Calculated properties

At the BEEF-vdW level, WYO₄ (space group Cmmm, #65) (biaxially strained by -3% in the (001) plane) shows a V/N of 12.9 Å³/atom.
According to r2SCAN+SOC, Ag₂Au₃ (space group I4/mmm, #139) (remark: doubtful: it includes the strain energy of another functional's geometry) has a formation energy of -0.07 eV/atom.
According to GFN1-xTB (tight binding), Si₇C (space group Pm, #6) has a V/N of 18.9 Å³/atom.
At the hybrid DFT (HSE06) level, KHI2 (space group R-3m) shows a lowest optical-branch frequency at the BZ center (negative for an imaginary mode) of 37.75 cm⁻¹.
At the DFT-PBEsol level, BaSiN2 (space group Cmce) shows a lowest optical-branch frequency at the BZ center (negative for an imaginary mode) of 73.75 cm⁻¹, a Tr(κ_L)/3 at 300 K of 6.603 W m⁻¹ K⁻¹ and a lattice thermal conductivity (κ_xx + κ_yy + κ_zz)/3 at 300 K with one isotope per element of 6.641 W m⁻¹ K⁻¹.
At the PET-OMat-S (machine-learned potential) level, SnMg₃Te₄ (space group P4/mmm, #123) shows a Voigt–Reuss–Hill shear modulus of 27.67 GPa, a Hill-averaged Young's modulus of 68.76 GPa, an elastic stiffness c11 of 77.98 GPa, an elastic stiffness c12 of 35.13 GPa, an elastic stiffness c13 of 19.74 GPa and an elastic stiffness c33 of 95.18 GPa.
At the GW (G0W0@r2SCAN) level, Ga₂AlN₃ (space group Imm2, #44) shows a calculated lowest direct bandgap of 4.051 eV. When Ga2AlN3 (alloy, P63mc) is measured, the band gap is 4.09 eV (film, photoluminescence peak).
According to MACE-MPA-0 (machine-learned potential), Co₂WVSb₂ (space group P-4m2, #115) has a lowest optical-branch frequency at the BZ center (negative for an imaginary mode) of 77.62 cm⁻¹.
According to DFT (r2SCAN), Cu₂YLaO₄ (space group P-3m1, #164) (remark: doubtful) has a directional harmonic mean hole mass ⟨1/m_h*⟩⁻¹ of 2.967 m₀.
According to PBEsol+D3(BJ), Al₂NaS₃I (space group Cm, #8) has a calculated energy gap of 2.29 eV.
According to hybrid DFT (HSE06), AlSbO₃ (space group R3m, #160) has a calculated energy gap of 4.29 eV.
According to hybrid DFT (HSE06), Al₄CuTi (space group Cmmm, #65) has a V/N of 18.1 Å³/atom.
According to DFT-PBEsol, Au₂Sr₃BaO₄I₂ (space group Cm, #8) has a formation energy of -1.97 eV/atom.
At the DFT-PBEsol level, PbTiBa₂O₆ (space group Amm2, #38) (remark: doubtful) shows a directional harmonic mean hole mass ⟨1/m_h*⟩⁻¹ of 0.904 m₀.
According to vdW-DF3-opt2, Hf₂NaN₃ (space group P-3m1, #164) (biaxially strained by -0.5% in the (0001) plane) has an energy difference ΔE with respect to the unstrained lattice of 1.067 meV per atom and an average in-plane normal stress (+ tensile, − compressive) of -2.417 GPa.
At the PET-OMAD-S (machine-learned potential) level, GaIrLaN (space group P4/nmm, #129) shows a lowest optical-branch frequency at the BZ center (negative for an imaginary mode) of 53.37 cm⁻¹.